{"compound": "Rh2PdSb", "space_group": "I4/mmm", "method": "PET-MAD-S 1.6 (machine-learned potential)", "atomic volume [Å3/atom]": 15.4}
{"compound": "tetragonal Ga₄SiGeSe₂", "space_group": "I4̄, No. 82", "method": "HSE", "atomic volume [Å3/atom]": 23.7}
{"compound": "triclinic NaS", "space_group": "P1̄, No. 2", "method": "HSE", "atomic volume [Å3/atom]": 24.9, "expt.": "NaS (R-3m): volume 26.23 Å³/atom (diffraction)"}
{"compound": "trigonal OsV₂", "space_group": "P3̄m1, No. 164", "method": "SevenNet-l3i5 (machine-learned potential)", "atomic volume [Å3/atom]": 13.8}
{"compound": "monoclinic AlZnMgBa₂", "space_group": "Cm, No. 8", "method": "r2SCAN+SOC", "atomic volume [Å3/atom]": 32.4}
{"compound": "trigonal Ga₆N₂P₃As", "space_group": "P3m1, No. 156", "system": "+1% biaxial strain in the (0001) plane", "method": "MACE-MPA-0 (machine-learned potential)", "atomic volume [Å3/atom]": 18.3}
{"compound": "monoclinic Sn₂SiN₄", "space_group": "P2₁/m, No. 11", "method": "GGA-PBEsol", "atomic volume [Å3/atom]": 14.4}
{"compound": "C15 Co₂Ta", "method": "mBEEF", "atomic volume [Å3/atom]": 12.5, "expt.": "volume 12.59 Å³/atom (diffraction)"}
{"compound": "rhombohedral B₂PSb", "space_group": "R3m, No. 160", "system": "+1.5% biaxial strain in the (11-20) plane", "method": "PBEsol+D3", "atomic volume [Å3/atom]": 15.1}
{"compound": "MgHg5Se4Te2", "space_group": "P31m", "method": "r²SCAN", "atomic volume [Å3/atom]": 30.9}
{"compound": "Ag4SnSb", "space_group": "P4/mmm", "system": "+1.5% biaxial strain in the (110) plane", "method": "HSE", "remark": "doubtful: the k-mesh, or the interpolation on it, may be too coarse", "atomic volume [Å3/atom]": 20.6}
{"compound": "tetragonal Be₂BaN₂", "space_group": "I4/mcm, No. 140", "method": "LAK", "atomic volume [Å3/atom]": 13.7}
{"compound": "orthorhombic CO₂", "space_group": "Pna2₁, No. 33", "method": "r²SCAN", "atomic volume [Å3/atom]": 7.6, "expt.": "CO2 (Pa-3): volume 14.82 Å³/atom (150 K, diffraction)"}
{"compound": "tetragonal Mo₄W₅", "space_group": "I4/mmm, No. 139", "method": "EAM (force field)", "atomic volume [Å3/atom]": 15.8}
{"compound": "anatase HfO₂", "method": "PET-OMAD-S+D3(BJ) (machine-learned potential)", "atomic volume [Å3/atom]": 13.6, "expt.": "HfO2 (P21/c): volume 11.53 Å³/atom (diffraction)"}
{"compound": "monoclinic PbTlKI₄", "space_group": "Cm, No. 8", "method": "N12", "atomic volume [Å3/atom]": 44.7}
{"compound": "tetragonal PtLaGe₃", "space_group": "I4mm, No. 107", "method": "GGA-PBEsol", "atomic volume [Å3/atom]": 19.9}
{"compound": "orthorhombic BiSnHgAs", "space_group": "I2₁2₁2₁, No. 24", "method": "PET-OMat-S (machine-learned potential)", "atomic volume [Å3/atom]": 34.6}
{"compound": "tetragonal GaAlTa₈Ge₂", "space_group": "P422, No. 89", "system": "-1.2% biaxial strain in the (001) plane", "method": "r²SCAN", "atomic volume [Å3/atom]": 16.6}
{"compound": "rock-salt RbH", "space_group": "Fm-3m", "method": "PET-OMAD-S (machine-learned potential)", "atomic volume [Å3/atom]": 26.1, "expt.": "volume 27.35 Å³/atom (298 K, diffraction)"}
{"compound": "cubic PtBe₅", "space_group": "F4̄3m, No. 216", "system": "-2.4% biaxial strain in the (001) plane", "method": "PET-OMat-S (machine-learned potential)", "atomic volume [Å3/atom]": 8.5}
{"compound": "Ti5MoSi2", "space_group": "P-4m2", "method": "r²SCAN", "atomic volume [Å3/atom]": 15.2}
{"compound": "hexagonal SnAgSc", "space_group": "P6̄m2, No. 187", "method": "r²SCAN", "atomic volume [Å3/atom]": 20.9, "expt.": "SnAgSc (P-62m): volume 20.94 Å³/atom (293 K, diffraction)"}
{"compound": "rhombohedral ZrSH₂", "space_group": "R3m, No. 160", "method": "AM05", "atomic volume [Å3/atom]": 11.0}
{"compound": "orthorhombic PbSn₃In₄", "space_group": "C222, No. 21", "method": "AM05", "atomic volume [Å3/atom]": 27.1}
{"compound": "RbLiCdSeS", "space_group": "C2221", "method": "rMS-RPBEl", "atomic volume [Å3/atom]": 27.8}
{"compound": "PbSi6C2Ge5", "space_group": "R3m", "method": "HSE", "atomic volume [Å3/atom]": 19.2}
{"compound": "cubic GaInCa₆O₂", "space_group": "Fm3̄m, No. 225", "system": "at 2 GPa", "method": "r²SCAN", "atomic volume [Å3/atom]": 21.6}
{"compound": "trigonal Ga₅InN₆", "space_group": "P3m1, No. 156", "method": "revPBE0", "atomic volume [Å3/atom]": 12.2}
{"compound": "D022 VPt3", "space_group": "I4/mmm", "system": "+0.75% uniaxial strain along [110]", "method": "PET-OMat-S (machine-learned potential)", "atomic volume [Å3/atom]": 15.0, "expt.": "unstrained VPt3 (I4/mmm): volume 14.58 Å³/atom (diffraction)"}
{"compound": "trigonal Zn₆SeTe₅", "space_group": "P3m1, No. 156", "method": "Stillinger-Weber (force field)", "atomic volume [Å3/atom]": 27.4}
{"compound": "cubic V₃Si", "method": "HISS", "atomic volume [Å3/atom]": 12.6, "expt.": "volume 13.30 Å³/atom (diffraction)"}